In3Hf2La (space group P4/mmm) by GGA-PBEsol => calculated energy gap 0.0 eV
In2HgZnF10 (space group P-1) by LDA => calculated energy gap 2.0 eV
wolframite-type nickel molybdate (space group P2/c), +2% biaxial strain in the (010) plane by HSE12s (remark: not the ground state) => calculated energy gap 3.8 eV [experimental value: unstrained NiMoO4 (P2/c): band gap = 1.7 eV (polycrystal, 295 K, optical reflectance edge)]
Ga2NaKSi2 (space group P4mm) by HSEsol => calculated energy gap 0.0 eV
HfSnSe4 (space group C2/m) by r²SCAN => calculated energy gap 0.7 eV
germanium selenide (space group R-3m), +3.6% shear strain between [1-100] and [11-20] by r²SCAN => calculated energy gap 0.0 eV [experimental value: unstrained GeSe (orthorhombic, Pnma): band gap = 1.16 eV]
Ba2AgCu (space group R3m), -2% biaxial strain in the (11-20) plane by r²SCAN => calculated energy gap 0.0 eV
Cs2CaS2 (space group Ibam) by HSE => calculated energy gap 3.4 eV
Ga2PbBr6 (space group R3), -4.5% biaxial strain in the (0001) plane, other dimensions held by LDA => calculated energy gap 2.5 eV
D03 triiron aluminide, +1.2% biaxial strain in the (111) plane by HSE => calculated energy gap 0.0 eV [experimental value: unstrained Fe3Al (Fm-3m): band gap = 0 eV (metallic, no gap)]
SnIn2I4 (space group C2/m) by DSH => calculated energy gap 2.2 eV
K3F2Br (space group Immm), +4.5% uniaxial strain along [100], other dimensions held by DD-r²SCANH => calculated energy gap 8.4 eV
Pb2CsF5 (space group I4/mmm), +1.6% uniaxial strain along [100], other dimensions held by r²SCAN => calculated energy gap 4.2 eV
zinc-blende boron phosphide by HSE => calculated energy gap 2.0 eV [experimental value: band gap = 2.0 eV (300 K)]
Ga5AlCo4Ir2 (space group I4/mmm) by HSE12s => calculated energy gap 0.0 eV
ZnN2 (space group P6/mmm) by MVS => calculated energy gap 0.0 eV
Pb2HgSeTe2 (space group P1) by TASK => calculated energy gap 1.1 eV
Sn7S2Se2Te3 (space group R-3m) by HSE => calculated energy gap 0.0 eV
ZrW2Si2 (space group P4/mbm) by BEEF-vdW => calculated energy gap 0.0 eV
V3B2 (space group P4/mbm) by r²SCAN+D3(BJ)+SOC => calculated energy gap 0.0 eV [experimental value: band gap = 0 eV (metallic, no gap)]
MoNi2Al (space group P4/mmm), +3% shear strain between [110] and [001] by LDA (VWN)+SOC => calculated energy gap 0.0 eV
rutile tin dioxide, -3.6% biaxial strain in the (100) plane, other dimensions held by r²SCAN0 => calculated energy gap 5.5 eV [experimental value: unstrained SnO2 (P42/mnm): band gap = 3.5 eV (approximate)]
ZnCP2 (space group R-3m) by HISS => calculated energy gap 0.0 eV
BiAuSrBa (space group F-43m) by r²SCAN+rVV10 => calculated energy gap 0.7 eV